| Crystal | Symmetry | System | Method | Cell volume per atom [Å³ per atom] | experimental value |
|---|---|---|---|---|---|
| C12H11Cl3CoN6 | P-1 | at 1 GPa | r2SCAN+rVV10 | 10.9 | C12H11Cl3CoN6 (P-1) at ambient pressure: volume = 11.87 Å³/atom (100 K, diffraction) |
| Pt12Ag3Sn | P4/mmm | - | MACE-MPA-0 (machine-learned potential) | 16.1 | - |
| Co$_4$Pt$_3$ | Imm2 | - | PET-OMat-S (machine-learned potential) | 13.1 | - |
| Cd4HgSTe4 | R3m | - | r²SCAN | 33.2 | - |